Simulation summary

hybrid DFT (HSE06) predicts that cubic Ga₄Sb₃P in #215 (-3% uniaxial strain parallel to [111]) has a computed smallest direct gap of 0.726 eV.
TPSSh gives cubic TiMgF₆ in #225 a computed smallest direct gap of 5.979 eV.
hybrid DFT (HSE06) predicts that TiCoCuSn in F-43m has a computed smallest direct gap of 1.323 eV.
hybrid DFT (HSE06) gives monoclinic SnLaN₂I in #11 (external pressure of 2 GPa) a computed smallest direct gap of 2.515 eV.
DFT (r2SCAN) gives rhombohedral TiCaF₆ in #148 a computed smallest direct gap of 5.390 eV.
DD-RSH-CAM gives tetragonal NaLiSO₄ in #82 a computed smallest direct gap of 11.37 eV.
evGW0@r2SCAN predicts that rhombohedral BSe in #166 (under biaxial strain of +1.6% in the (0001) plane) has a computed smallest direct gap of 4.150 eV.
DFT (r2SCAN) gives Zn2SSe in P3m1 (-0.5% biaxial strain in the (0001) plane) a computed smallest direct gap of 2.097 eV.
evGW0@r2SCAN predicts that monoclinic AgSrI₂Br in #5 has a computed smallest direct gap of 4.832 eV.
Experimentally, unstrained Ga2CdS4 (I-4) has a smallest direct gap of 3.44 eV (optical absorption). hybrid DFT (HSE06) gives tetragonal Ga₂CdS₄ in #82 (constrained to the ZnGa₂S₄ lattice) a computed smallest direct gap of 3.494 eV.
rev-vdW-DF2 predicts that Ag2HgSiS3Te in Cm (remark: doubtful: the gap is so narrow that the bands may be crossed or inverted) has a computed smallest direct gap of 0.242 eV.
r2SCAN50 gives dreyerite (VBiO₄) (+1.5% uniaxial strain parallel to [001]) a computed smallest direct gap of 6.624 eV.
DD-PBE0 gives double perovskite TaAlSr₂O₆ (external pressure of 8 GPa) a computed smallest direct gap of 5.800 eV.
TASK gives rhombohedral BiLiS₂ in #166 (under biaxial strain of +0.75% in the (0001) plane) a computed smallest direct gap of 2.372 eV.
rMGGAC gives tetragonal BeBa₃N₂O in #123 a computed smallest direct gap of 0.994 eV.
PBE0-1/3 predicts that cubic SiCl₄ in #217 has a computed smallest direct gap of 9.216 eV.
DFT (r2SCAN) predicts that monoclinic Cs₂SiS₃ in #12 (uniaxial ε_[010] = -2.25%, ε⊥ = 0) has a computed smallest direct gap of 3.419 eV.
LMBJ gives tetragonal ZrCl₄ in #121 a computed smallest direct gap of 5.223 eV.
Measurements on BaO (NaCl type, Fm-3m) find a smallest direct gap of 3.98 eV (single crystal, 2 K, direct gap at X point). DFT-PBEsol gives hexagonal BaO in #194 a computed smallest direct gap of 2.161 eV.
DFT-PBEsol predicts that tetragonal TlRb₃Cl₄ in #139 has a computed smallest direct gap of 3.710 eV.
DD-r2SCANH predicts that Ge3Se4O2 in P1 (-1.2% biaxial strain in the (010) plane) has a computed smallest direct gap of 2.789 eV.
hybrid DFT (HSE06) gives tetragonal ScInN₂ in #122 (constrained to the InGaN₂ lattice) a computed smallest direct gap of 3.989 eV.
hybrid DFT (HSE06) predicts that half-Heusler IrTiAs (under biaxial strain of +0.5% in the (001) plane) has a computed smallest direct gap of 1.501 eV.
LDA (VWN) predicts that rhombohedral Al₂GaInN₄ in #166 (under biaxial strain of +2% in the (0001) plane) has a computed smallest direct gap of 1.984 eV.
DFT-PBEsol predicts that Sr3CaN2Cl2 in R-3m has a computed smallest direct gap of 1.301 eV.
PBE0 gives tetragonal CdAs₂ in #98 (under biaxial strain of -2% in the (001) plane) a computed smallest direct gap of 2.020 eV.
hybrid DFT (HSE06) predicts that cubic YSeCl in #216 has a computed smallest direct gap of 3.432 eV and a median energy of the optical transitions of 6.878 eV.
PBEsol+D3(BJ) gives monoclinic Al₄N₃P in #8 a computed smallest direct gap of 0.371 eV.
DFT (r2SCAN) predicts that monoclinic KRbSb₂S₄ in #5 (under biaxial strain of +1.6% in the (001) plane) has a computed smallest direct gap of 2.059 eV.
When Cd0.6Mg0.4Te (alloy, F-43m) is measured, the band gap is 2.35 eV (film, 5 K). hybrid DFT (HSE06) predicts that rhombohedral Cd₃Mg₂Te₅ in #160 (under biaxial strain of -2% in the (10-10) plane) has a computed smallest direct gap of 1.966 eV, an energy relative to the unstrained cell of 5.253 meV/atom and a mean in-plane stress, positive in tension of -1.216 GPa.
Experiment gives Zn3CdO4 (alloy, P63mc) a band gap of 2.46 eV (film, near-band-edge luminescence). hybrid DFT (HSE06) gives tetragonal Zn₃CdO₄ in #115 (-1% uniaxial strain parallel to [001]) a computed smallest direct gap of 1.839 eV, an energy relative to the unstrained cell of 0.217 meV/atom and a uniaxial stress, positive in tension of -0.525 GPa.
evGW0@r2SCAN gives AlB4N5 in I-4m2 (+1% uniaxial strain along [110]) a computed smallest direct gap of 5.279 eV.